Relaxed structures from a DFT study of vanadium (V, which isn't a vacancy) on Ti's site in BaTiO3 (R3m)

They can include metastable forms and reference structures, such as a clean host or a free molecule. Learned potentials proposed many of the starting structures, and made any amorphous part.

A periodic cell (Ba12O36Ti11V, charge +1), relaxed in r2SCAN with forces of up to 0.20 eV/Å left:
60
Lattice="-5.6797 6.5584 -4.6628 2.8399 8.198 4.6628 5.6797 6.5584 -4.6628" pbc="T T T"
O -2.839 9.835 -6.889
O 2.849 9.835 -6.893
O 1.432 17.22 -6.895
O -1.325 12.343 -6.822
O 1.331 12.348 -6.821
O 0.004 14.625 -6.788
V 0 13.065 -5.927
Ba 2.837 11.481 -4.652
O -1.386 9.058 -4.568
O 1.391 9.059 -4.573
Ba -2.829 11.484 -4.648
O 0.004 11.52 -4.591
O -1.436 13.946 -4.562
O 1.441 13.941 -4.565
O 4.242 13.955 -4.584
Ba 0.001 16.384 -4.64
O 2.837 16.368 -4.568
O -2.843 6.541 -4.542
O 2.846 6.535 -4.549
O -4.29 9.032 -4.54
O 4.296 9.026 -4.544
O 1.393 18.883 -4.543
Ti 0.001 9.831 -3.572
Ti 5.678 9.896 -3.6
Ti 2.833 14.737 -3.586
Ba -2.832 8.209 -2.328
O 0.006 8.197 -2.261
Ba 2.845 8.193 -2.325
Ba -0.005 13.122 -2.333
Ba 5.685 13.124 -2.326
Ba 2.84 18.013 -2.332
O -1.399 5.76 -2.24
O 1.405 5.764 -2.243
O -1.448 10.686 -2.237
O 1.449 10.67 -2.248
O 4.251 10.654 -2.244
O -2.851 13.091 -2.227
O 2.852 13.083 -2.238
O -1.395 15.597 -2.227
O 1.393 15.599 -2.231
O 4.291 15.596 -2.235
Ti 0.002 6.572 -1.265
Ti 2.844 11.453 -1.268
Ti -2.846 11.47 -1.239
Ti -0.006 16.391 -1.241
Ti 5.681 16.39 -1.247
Ba -0.007 9.841 0
Ba 2.838 14.767 -0.014
O 0.003 4.902 0.08
O 1.44 7.397 0.086
O 2.842 9.815 0.088
O -1.396 12.325 0.12
O 1.406 12.313 0.081
O 4.277 12.308 0.085
Ti 2.846 8.187 1.075
Ti 0.048 13.08 1.053
Ti 5.626 13.076 1.062
Ba 2.851 11.464 2.335
O 1.395 9.043 2.424
Ba 2.843 8.193 4.647

A periodic cell (Ba12O36Ti11V, charge -1, atomic moments summing to 1.8 μB), relaxed in r2SCAN with forces of up to 0.24 eV/Å left:
60
Lattice="-5.6797 6.5584 -4.6628 2.8399 8.198 4.6628 5.6797 6.5584 -4.6628" pbc="T T T"
Ba 0.001 13.118 -9.293
Ba 0 9.846 -6.974
O -2.834 9.811 -6.91
O 2.839 9.81 -6.906
O -1.426 12.3 -6.933
O 1.436 12.3 -6.939
O 1.451 17.249 -6.911
V 0.001 13.095 -5.819
O -2.834 6.542 -4.587
O 2.839 6.543 -4.584
Ba 0 6.555 -4.645
O -1.401 9.011 -4.573
O 1.405 9.013 -4.571
O 4.273 9.043 -4.6
O 0.004 11.403 -4.55
Ba -2.841 11.467 -4.647
Ba 2.842 11.469 -4.645
O -1.44 13.961 -4.574
O 1.444 13.96 -4.576
O 4.223 13.961 -4.573
O 2.84 16.391 -4.575
O 1.405 18.874 -4.579
Ti 0.01 9.823 -3.546
Ti 5.671 9.776 -3.518
Ti 2.831 14.763 -3.55
Ba -0.002 3.28 -2.316
Ba -2.849 8.196 -2.323
Ba 2.847 8.194 -2.316
O 5.678 8.284 -2.336
Ba 0.003 13.112 -2.307
Ba 5.681 13.111 -2.322
O 1.4 15.587 -2.254
O -1.4 5.752 -2.247
O 1.405 5.751 -2.25
O 0.002 8.166 -2.223
O -1.439 10.67 -2.237
O 1.443 10.666 -2.234
O 4.233 10.692 -2.248
O -2.827 13.105 -2.237
O 2.835 13.104 -2.237
O -1.394 15.585 -2.247
O 4.281 15.587 -2.244
Ti -0.001 6.519 -1.206
Ti -2.839 11.469 -1.228
Ti 2.838 11.479 -1.212
Ti -0.004 16.401 -1.213
Ti 5.681 16.393 -1.224
Ba 0.005 9.838 0.016
Ba 5.681 9.846 0.007
O 1.41 2.485 0.052
O -0.001 4.946 0.065
O 1.459 7.397 0.096
O 2.847 9.826 0.094
O -1.398 12.31 0.09
O 1.401 12.31 0.088
O 4.285 12.313 0.09
Ti 2.848 8.191 1.116
Ti -0.027 13.13 1.124
Ti 5.701 13.128 1.122
O 1.398 9.03 2.42

A periodic cell (Ba12O36Ti11V, charge -3), relaxed in r2SCAN with forces of up to 0.21 eV/Å left:
60
Lattice="-5.6797 6.5584 -4.6628 2.8399 8.198 4.6628 5.6797 6.5584 -4.6628" pbc="T T T"
Ba -0.003 13.116 -9.3
O -2.84 9.826 -6.96
Ba -0.001 9.839 -6.962
O 2.84 9.841 -6.963
O -1.426 12.29 -6.972
O 1.424 12.295 -6.968
O 0.002 14.745 -6.957
O 1.419 17.214 -6.96
Ti -2.837 8.204 -5.802
V 0.001 13.114 -5.797
O -2.84 6.554 -4.632
Ba 0.002 6.553 -4.628
O 2.838 6.55 -4.621
O -4.258 9.014 -4.628
O -1.428 9.015 -4.633
O 1.422 9.024 -4.63
O 4.253 9.019 -4.63
Ba -2.829 11.481 -4.64
O 0.004 11.484 -4.636
Ba 2.837 11.48 -4.634
O -1.417 13.938 -4.623
O 1.418 13.941 -4.623
O 4.257 13.942 -4.626
Ba -0.001 16.398 -4.629
O 2.836 16.403 -4.633
O 1.413 18.856 -4.628
Ti 2.895 4.938 -3.455
Ti 5.681 9.802 -3.452
Ti 0.004 9.856 -3.482
Ti 2.8 14.733 -3.494
Ti -2.893 4.932 -3.449
Ba 0.003 3.279 -2.309
O -1.414 5.742 -2.292
O 1.413 5.741 -2.289
Ba -2.84 8.187 -2.293
O 0.002 8.195 -2.298
Ba 2.845 8.192 -2.301
O -1.425 10.663 -2.296
O 1.419 10.657 -2.299
O 4.254 10.655 -2.293
O -2.838 13.112 -2.296
Ba 0.004 13.115 -2.295
O 2.84 13.115 -2.304
Ba 5.681 13.122 -2.305
O -1.426 15.571 -2.297
O 1.423 15.577 -2.297
O 4.268 15.589 -2.283
Ti 5.681 16.384 -1.161
Ti 0.004 6.541 -1.146
Ti -2.842 11.467 -1.146
Ti 2.841 11.49 -1.122
O 0 4.927 0.027
O 1.419 7.376 0.034
Ba 0.002 9.827 0.033
O 2.84 9.823 0.034
O -1.419 12.297 0.034
O 1.431 12.289 0.022
O 4.244 12.287 0.021
Ti 2.885 8.181 1.163
O 1.404 9.027 2.382

A periodic cell (Ba12O36Ti11V, charge -3, atomic moments summing to 1.8 μB), relaxed in r2SCAN with forces of up to 0.19 eV/Å left:
60
Lattice="-5.6797 6.5584 -4.6628 2.8399 8.198 4.6628 5.6797 6.5584 -4.6628" pbc="T T T"
Ba -0.002 13.126 -9.281
O -2.84 9.829 -6.954
O 2.846 9.833 -6.953
O 1.475 12.27 -6.997
O 1.426 17.224 -6.955
Ba 0.001 9.839 -6.946
Ti -2.839 8.205 -5.78
Ti 2.844 8.188 -5.815
V 0.001 13.119 -5.785
O -2.833 6.557 -4.63
Ba 0.002 6.563 -4.614
O 2.837 6.551 -4.622
O -4.252 9.025 -4.627
O -1.425 9.015 -4.611
O 1.42 9.01 -4.612
O 4.262 9.028 -4.618
O 0 11.419 -4.575
Ba -2.84 11.479 -4.621
Ba 2.838 11.471 -4.613
O 4.263 13.943 -4.614
O 1.473 13.969 -4.575
Ba 0.007 16.395 -4.629
O 2.842 16.408 -4.611
O 1.415 18.85 -4.625
Ti 0.018 9.861 -3.469
Ti 2.81 14.746 -3.471
Ti -2.88 4.937 -3.436
Ti 2.884 4.933 -3.441
Ti 5.67 9.815 -3.435
Ba -0.003 3.285 -2.285
O -1.407 5.744 -2.282
O 1.411 5.739 -2.286
O 4.21 5.71 -2.331
Ba -2.842 8.201 -2.291
O -0.003 8.186 -2.274
Ba 2.837 8.205 -2.293
O 5.677 8.26 -2.331
O 1.417 10.648 -2.283
O -1.432 10.656 -2.275
O 4.259 10.668 -2.291
O -2.841 13.121 -2.27
Ba 0.008 13.109 -2.294
O 2.845 13.124 -2.28
Ba 5.683 13.117 -2.299
O -1.42 15.582 -2.276
O 1.423 15.586 -2.277
O 4.276 15.591 -2.27
Ti 0.006 6.556 -1.124
Ti -2.833 11.474 -1.131
Ti 2.842 11.496 -1.096
O -0.002 4.94 0.032
O 1.414 7.379 0.046
Ba 0.008 9.832 0.038
O -1.414 12.293 0.036
O 1.441 12.288 0.025
O 4.245 12.284 0.03
O 4.209 7.41 0.092
O 2.839 9.844 0.053
Ti 2.884 8.184 1.191
O 1.4 9.03 2.399

A periodic cell (Ba12O36Ti11V, charge -2, atomic moments summing to 2.7 μB), relaxed in r2SCAN with forces of up to 0.22 eV/Å left:
60
Lattice="-5.6797 6.5584 -4.6628 2.8399 8.198 4.6628 5.6797 6.5584 -4.6628" pbc="T T T"
Ba 0.01 13.122 -9.293
Ba 0.008 9.835 -6.957
O 1.478 12.265 -6.996
O -2.847 9.82 -6.939
O 2.849 9.831 -6.94
O 1.436 17.233 -6.934
Ti -2.832 8.206 -5.814
V 0 13.116 -5.784
O -2.829 6.548 -4.616
O 2.833 6.548 -4.606
Ba 0.003 6.561 -4.625
O -4.26 9.03 -4.619
O -1.428 9.011 -4.609
O 1.41 9.018 -4.593
O 4.263 9.031 -4.61
O -0.002 11.418 -4.568
Ba -2.842 11.472 -4.627
Ba 2.846 11.469 -4.622
O 1.468 13.973 -4.568
O 4.244 13.96 -4.593
Ba -0.001 16.405 -4.633
O 2.841 16.412 -4.6
O 1.404 18.858 -4.609
Ti -2.895 4.946 -3.454
Ti 2.91 4.94 -3.468
Ti 0.034 9.85 -3.498
Ti 2.82 14.74 -3.513
Ti 5.665 9.793 -3.45
Ba 0.002 3.281 -2.298
O -1.406 5.745 -2.275
O 1.401 5.75 -2.268
O 4.206 5.704 -2.331
Ba -2.837 8.197 -2.306
O -0.005 8.18 -2.256
Ba 2.838 8.207 -2.297
O 5.678 8.263 -2.33
O -1.444 10.665 -2.259
O 1.42 10.653 -2.273
O 4.253 10.67 -2.284
O -2.842 13.114 -2.254
Ba 0.004 13.116 -2.288
O 2.842 13.121 -2.271
Ba 5.681 13.112 -2.306
O -1.417 15.582 -2.263
O 1.409 15.594 -2.265
O 4.284 15.601 -2.248
Ti 0.014 6.528 -1.161
Ti -2.826 11.467 -1.171
Ti 5.688 16.385 -1.184
Ti 2.844 11.512 -1.113
O -0.003 4.955 0.032
Ba 0.009 9.834 0.031
O -1.407 12.294 0.049
O 1.444 12.283 0.028
O 4.24 12.281 0.034
O 1.426 7.389 0.072
O 4.212 7.408 0.098
O 2.838 9.829 0.07
Ti 2.878 8.182 1.153
O 1.391 9.036 2.422

A periodic cell (Ba12O36Ti11V, atomic moments summing to 0.9 μB), relaxed in r2SCAN with forces of up to 0.18 eV/Å left:
60
Lattice="-5.6797 6.5584 -4.6628 2.8399 8.198 4.6628 5.6797 6.5584 -4.6628" pbc="T T T"
Ba 0.005 13.112 -9.291
Ba -0.003 9.858 -6.982
O -2.839 9.805 -6.894
O 2.837 9.835 -6.906
O -1.429 12.325 -6.92
O -0.025 14.761 -6.915
O 1.453 17.238 -6.901
O 1.313 12.362 -6.814
V 0.004 13.115 -5.885
Ba 0.012 6.562 -4.657
Ba -2.83 11.487 -4.666
Ba 2.837 11.485 -4.654
Ba 0.006 16.395 -4.656
O 2.831 6.549 -4.59
O -4.284 9.032 -4.571
O -1.404 9.023 -4.563
O 1.391 9.042 -4.571
O 4.275 9.038 -4.592
O -0.022 11.451 -4.563
O -1.408 13.938 -4.591
O 1.434 13.973 -4.57
O 4.236 13.956 -4.568
O 2.845 16.388 -4.563
O 1.401 18.881 -4.573
O -2.843 6.527 -4.541
Ti 0.001 9.845 -3.574
Ti 5.676 9.808 -3.559
Ti 2.833 14.755 -3.575
Ba 0.022 3.272 -2.323
Ba -2.849 8.191 -2.313
Ba 2.858 8.184 -2.322
Ba 0.004 13.12 -2.332
Ba 5.687 13.115 -2.322
O -1.41 5.742 -2.236
O 1.388 5.752 -2.245
O -0.002 8.164 -2.23
O -1.441 10.674 -2.232
O 1.448 10.671 -2.237
O 4.236 10.68 -2.245
O -2.828 13.101 -2.238
O 2.844 13.094 -2.235
O -1.392 15.58 -2.236
O 1.404 15.589 -2.231
O 4.286 15.6 -2.247
Ti -0.002 6.545 -1.239
Ti -2.84 11.468 -1.236
Ti 2.856 11.471 -1.246
Ti 0.008 16.39 -1.231
Ti 5.687 16.383 -1.235
Ba 0.002 9.829 0
O -0.002 4.893 0.096
O 1.456 7.391 0.096
O 2.852 9.806 0.095
O -1.389 12.32 0.113
O 1.405 12.306 0.089
O 4.29 12.315 0.094
Ti 2.851 8.186 1.095
Ti 0.049 13.075 1.075
Ti 5.699 13.126 1.104
O 1.402 9.04 2.412

A periodic cell (Ba26O78Ti25V, charge +1), relaxed in r2SCAN with forces of up to 0.12 eV/Å left:
130
Lattice="-2.8399 11.4772 -4.6628 -8.5196 -1.6396 -9.3255 -5.6797 6.5584 9.3255" pbc="T T T"
O -9.912 4.125 -11.542
O -10.039 9.07 -11.447
V -11.364 9.815 -10.56
Ba -8.514 8.201 -9.288
O -8.522 3.264 -9.22
O -9.966 5.768 -9.213
O -11.362 8.21 -9.218
O -12.791 10.66 -9.204
O -9.926 10.663 -9.202
O -7.128 10.668 -9.209
O -14.194 13.087 -9.215
Ti -8.522 1.703 -8.244
Ti -11.361 6.559 -8.224
Ti -8.524 11.469 -8.225
Ba -8.518 4.93 -6.969
Ba -11.362 9.838 -6.976
Ba -5.677 9.836 -6.98
O -9.949 2.462 -6.879
O -7.092 2.459 -6.878
O -11.354 4.893 -6.89
O -5.685 4.884 -6.882
O -12.801 7.391 -6.881
O -9.923 7.393 -6.883
O -7.13 7.39 -6.878
O -8.522 9.808 -6.874
O -12.75 12.313 -6.879
O -9.958 12.311 -6.88
O -8.523 -0.123 -6.771
Ti -11.358 3.278 -5.895
Ti -5.681 3.275 -5.894
Ti -8.534 8.188 -5.899
Ti -11.344 13.111 -5.904
Ba -5.676 6.547 -4.65
Ba -14.198 11.467 -4.65
Ba -2.842 11.477 -4.662
Ba -8.519 1.639 -4.629
O -9.917 4.114 -4.551
Ba -11.363 6.556 -4.638
O -7.083 9.028 -4.554
Ba -8.526 11.482 -4.644
O -12.797 13.952 -4.557
O -9.916 13.953 -4.55
O -5.684 1.608 -4.548
O -7.124 4.113 -4.549
O -4.235 4.111 -4.549
O -8.522 6.534 -4.547
O -12.756 9.031 -4.544
O -9.963 9.027 -4.543
O -4.287 9.044 -4.52
O -5.673 11.446 -4.519
O -11.357 11.455 -4.546
O -15.593 13.964 -4.522
Ti -8.519 4.913 -3.567
Ti -2.837 4.918 -3.565
Ti -11.359 9.835 -3.568
Ti -5.733 9.806 -3.579
Ti -14.146 14.729 -3.583
Ba -11.36 3.279 -2.321
Ba -5.673 3.279 -2.316
Ba -14.201 8.195 -2.317
Ba -8.533 8.191 -2.302
Ba -2.843 8.18 -2.313
Ba -11.341 13.113 -2.307
Ba -5.691 13.124 -2.309
O -4.231 0.831 -2.208
O -8.515 3.254 -2.218
O -2.834 3.254 -2.209
O -12.758 5.751 -2.208
O -9.969 5.75 -2.206
O -7.073 5.763 -2.22
O -4.285 5.76 -2.217
O -11.369 8.173 -2.204
O -5.677 8.193 -2.217
O -12.804 10.686 -2.217
O -9.905 10.669 -2.215
O -7.103 10.665 -2.213
O -14.203 13.117 -2.218
O -8.513 13.087 -2.215
O -12.775 15.585 -2.216
O -4.166 10.71 -2.123
Ti -2.841 1.638 -1.226
Ti -11.361 6.556 -1.223
Ti -5.683 6.56 -1.233
Ti -14.194 11.497 -1.246
Ti -8.514 11.471 -1.227
Ba -8.511 4.928 0.017
Ba -2.849 4.924 0.013
Ba -11.349 9.841 0.018
Ba -5.686 9.834 0.039
Ba -8.516 14.754 0.021
O -4.283 2.475 0.116
O -1.386 2.471 0.145
O -11.37 4.89 0.144
O -5.678 4.898 0.112
O -12.817 7.389 0.147
O -9.918 7.393 0.119
O -7.124 7.392 0.115
O -4.232 7.407 0.113
O -8.52 9.812 0.118
O -12.757 12.311 0.112
O -9.961 12.31 0.116
O -7.068 12.309 0.116
O -11.358 14.728 0.115
Ti -5.679 3.279 1.095
Ti -8.52 8.197 1.103
Ti -11.36 13.115 1.097
Ti -5.672 13.112 1.099
O -7.13 4.111 2.445
O -4.23 4.114 2.444
O -8.525 6.528 2.448
Ba -11.35 6.564 2.357
Ba -5.681 6.557 2.351
O -9.97 9.027 2.446
O -7.077 9.03 2.448
O -5.681 11.45 2.449
Ba -8.518 11.477 2.352
O -9.916 13.953 2.453
O -7.122 13.956 2.452
O -8.519 16.37 2.451
Ti -8.52 4.916 3.433
Ti -5.68 9.834 3.434
Ti -8.517 14.754 3.436
Ba -8.521 8.194 4.686
O -7.077 5.75 4.777
O -4.282 5.75 4.774
O -5.68 8.168 4.778
O -7.123 10.669 4.78
O -8.518 13.091 4.777
Ti -5.68 6.554 5.764
O -7.123 7.391 7.118

A periodic cell (Ba26O78Ti25V, charge -1, atomic moments summing to 1.8 μB), relaxed in r2SCAN with forces of up to 0.19 eV/Å left:
130
Lattice="-2.8399 11.4772 -4.6628 -8.5196 -1.6396 -9.3255 -5.6797 6.5584 9.3255" pbc="T T T"
Ba -11.358 9.846 -13.944
O -9.922 4.116 -11.561
O -9.933 9.033 -11.588
V -11.357 9.824 -10.493
Ba -8.529 8.197 -9.322
O -8.517 3.281 -9.241
O -9.961 5.748 -9.221
O -11.362 8.144 -9.222
O -12.793 10.681 -9.239
O -9.925 10.682 -9.239
O -7.131 10.677 -9.222
O -14.198 13.1 -9.223
Ti -8.52 1.576 -8.201
Ti -11.358 6.563 -8.23
Ti -8.525 11.483 -8.233
O -8.518 0.073 -6.99
Ba -8.521 4.915 -6.993
Ba -11.356 9.837 -6.983
Ba -5.683 9.846 -6.974
O -9.974 2.494 -6.896
O -7.063 2.5 -6.898
O -11.368 4.899 -6.883
O -5.674 4.911 -6.888
O -12.805 7.397 -6.886
O -9.911 7.396 -6.885
O -7.119 7.399 -6.891
O -8.524 9.817 -6.897
O -12.754 12.31 -6.895
O -9.966 12.312 -6.893
Ti -11.359 3.281 -5.902
Ti -5.678 3.285 -5.902
Ti -8.506 8.208 -5.894
Ti -11.368 13.125 -5.892
Ba -8.517 1.637 -4.667
Ba -11.354 6.561 -4.651
Ba -8.513 11.476 -4.655
O -5.682 1.626 -4.566
O -9.913 4.116 -4.556
O -7.121 4.118 -4.559
O -4.235 4.126 -4.559
O -8.516 6.535 -4.56
Ba -5.679 6.573 -4.649
O -12.755 9.036 -4.562
O -9.963 9.037 -4.562
O -7.076 9.039 -4.558
O -4.276 9.038 -4.56
Ba -14.196 11.493 -4.643
O -11.357 11.451 -4.562
O -5.688 11.465 -4.577
O -15.599 13.957 -4.561
O -12.8 13.953 -4.559
O -9.914 13.951 -4.558
Ti -8.518 4.925 -3.567
Ti -2.836 4.925 -3.568
Ti -11.362 9.836 -3.565
Ti -5.642 9.863 -3.546
Ti -14.233 14.776 -3.536
Ba -11.354 3.284 -2.311
Ba -5.679 3.281 -2.322
Ba -14.198 8.207 -2.308
Ba -8.513 8.2 -2.327
Ba -2.833 8.22 -2.308
O -4.266 10.672 -2.262
Ba -11.372 13.119 -2.325
Ba -5.658 13.112 -2.322
O -4.244 0.842 -2.238
O -8.518 3.255 -2.228
O -2.848 3.261 -2.238
O -12.756 5.757 -2.231
O -9.957 5.758 -2.232
O -7.075 5.75 -2.223
O -4.282 5.756 -2.225
O -11.349 8.178 -2.241
O -5.682 8.167 -2.225
O -12.797 10.67 -2.236
O -9.915 10.676 -2.226
O -7.126 10.679 -2.223
O -14.195 13.083 -2.222
O -8.521 13.095 -2.225
O -12.753 15.599 -2.223
Ti -2.832 1.643 -1.238
Ti -11.367 6.56 -1.234
Ti -5.671 6.562 -1.235
Ti -14.206 11.449 -1.218
Ti -8.522 11.479 -1.24
Ba -8.526 4.917 0.011
Ba -2.826 4.92 0.014
Ba -11.373 9.84 0.007
Ba -5.67 9.839 0.006
Ba -8.519 14.761 0.012
O -4.285 2.478 0.106
O -1.413 2.487 0.066
O -11.351 4.904 0.088
O -5.683 4.892 0.107
O -12.785 7.404 0.067
O -9.914 7.4 0.107
O -7.125 7.398 0.11
O -4.246 7.383 0.105
O -8.518 9.82 0.106
O -12.748 12.324 0.106
O -9.958 12.319 0.106
O -7.067 12.315 0.105
O -11.359 14.741 0.106
Ti -5.676 3.281 1.093
Ti -8.524 8.204 1.093
Ti -11.357 13.12 1.094
Ti -5.67 13.117 1.091
Ba -11.38 6.555 2.342
Ba -5.679 6.562 2.344
Ba -8.518 11.488 2.346
O -7.125 4.118 2.44
O -4.242 4.116 2.438
O -8.52 6.54 2.439
O -9.957 9.042 2.436
O -7.075 9.041 2.439
O -5.674 11.459 2.433
O -9.913 13.962 2.436
O -7.119 13.957 2.434
O -8.518 16.379 2.439
Ti -8.52 4.922 3.426
Ti -5.679 9.844 3.426
Ti -8.513 14.763 3.426
Ba -8.522 8.207 4.675
O -7.079 5.76 4.772
O -4.287 5.758 4.774
O -5.681 8.18 4.769
O -7.12 10.681 4.765
O -8.52 13.102 4.77
Ti -5.679 6.563 5.759
O -7.123 7.396 7.094

A periodic cell (Ba26O78Ti25V, charge -2, atomic moments summing to 2.7 μB), relaxed in r2SCAN:
130
Lattice="-2.8399 11.4772 -4.6628 -8.5196 -1.6396 -9.3255 -5.6797 6.5584 9.3255" pbc="T T T"
Ba -11.348 9.841 -13.872
O -9.882 8.993 -11.571
O -9.921 4.124 -11.498
V -11.353 9.844 -10.362
O -8.512 3.322 -9.202
O -9.952 5.756 -9.168
O -11.36 8.157 -9.157
Ba -8.516 8.202 -9.236
O -12.822 10.686 -9.16
O -9.89 10.693 -9.165
O -7.101 10.673 -9.161
O -14.198 13.105 -9.157
Ti -8.514 1.557 -8.082
Ti -11.325 6.591 -8.131
Ti -8.545 11.49 -8.132
O -8.512 0.068 -6.907
Ba -8.515 4.926 -6.915
Ba -11.342 9.847 -6.9
Ba -5.677 9.85 -6.898
O -9.954 2.491 -6.827
O -7.067 2.496 -6.834
O -11.36 4.887 -6.812
O -5.671 4.908 -6.82
O -12.805 7.397 -6.821
O -9.934 7.385 -6.838
O -7.122 7.388 -6.838
O -8.519 9.816 -6.841
O -12.754 12.301 -6.84
O -9.935 12.302 -6.837
Ti -11.347 3.278 -5.814
Ti -5.675 3.278 -5.816
Ti -8.459 8.233 -5.786
Ti -11.407 13.148 -5.784
Ba -8.51 1.639 -4.567
Ba -11.342 6.566 -4.581
Ba -5.678 6.572 -4.575
Ba -14.195 11.495 -4.563
Ba -8.513 11.477 -4.584
O -5.669 1.642 -4.506
O -9.91 4.108 -4.482
O -7.116 4.116 -4.49
O -4.232 4.123 -4.487
O -8.521 6.52 -4.495
O -12.761 9.03 -4.492
O -9.972 9.028 -4.496
O -7.135 9 -4.545
O -4.287 9.02 -4.513
O -11.345 11.438 -4.497
O -5.693 11.464 -4.513
O -15.593 13.937 -4.518
O -12.731 13.913 -4.549
O -9.894 13.951 -4.485
Ti -8.514 4.927 -3.481
Ti -2.831 4.917 -3.488
Ti -11.358 9.838 -3.481
Ti -5.596 9.887 -3.422
Ti -14.275 14.776 -3.397
Ba -8.514 8.202 -2.259
O -4.223 0.853 -2.164
O -8.503 3.249 -2.171
Ba -11.353 3.283 -2.223
Ba -5.682 3.279 -2.242
O -2.84 3.271 -2.162
O -7.072 5.75 -2.15
O -12.752 5.754 -2.153
O -9.949 5.755 -2.165
O -4.279 5.76 -2.153
Ba -14.191 8.205 -2.229
O -11.347 8.171 -2.164
O -5.693 8.167 -2.167
Ba -2.826 8.212 -2.228
O -4.311 10.63 -2.246
O -12.788 10.67 -2.177
O -9.918 10.673 -2.157
O -7.136 10.665 -2.167
O -14.177 13.103 -2.183
Ba -11.371 13.118 -2.25
O -8.513 13.092 -2.154
Ba -5.66 13.114 -2.239
O -12.73 15.591 -2.169
Ti -8.508 11.489 -1.156
Ti -2.83 1.644 -1.15
Ti -11.365 6.546 -1.146
Ti -5.655 6.569 -1.148
Ti -14.201 11.425 -1.119
O -11.332 4.902 0.148
Ba -8.526 4.912 0.086
Ba -2.825 4.926 0.095
O -12.778 7.405 0.148
Ba -11.366 9.84 0.082
Ba -5.665 9.845 0.084
Ba -8.515 14.761 0.089
O -4.274 2.48 0.188
O -1.402 2.492 0.152
O -5.676 4.893 0.183
O -9.906 7.398 0.183
O -7.119 7.399 0.182
O -4.25 7.389 0.168
O -8.512 9.814 0.179
O -12.743 12.329 0.167
O -9.956 12.314 0.174
O -7.088 12.305 0.162
O -11.351 14.741 0.176
Ti -5.68 3.287 1.178
Ti -8.514 8.203 1.169
Ti -11.348 13.121 1.175
Ti -5.661 13.121 1.177
Ba -11.363 6.551 2.428
Ba -5.668 6.56 2.415
Ba -8.515 11.488 2.418
O -7.109 4.117 2.515
O -4.226 4.113 2.517
O -8.509 6.54 2.51
O -9.956 9.04 2.509
O -7.07 9.039 2.514
O -5.676 11.457 2.503
O -9.918 13.953 2.498
O -7.13 13.951 2.499
O -8.518 16.38 2.51
Ti -8.527 4.929 3.517
Ti -5.669 9.848 3.507
Ti -8.513 14.767 3.514
O -7.063 5.761 4.845
O -4.279 5.761 4.848
Ba -8.518 8.199 4.754
O -5.673 8.178 4.843
O -7.12 10.678 4.837
O -8.522 13.098 4.841
Ti -5.672 6.563 5.835
O -7.113 7.403 7.176
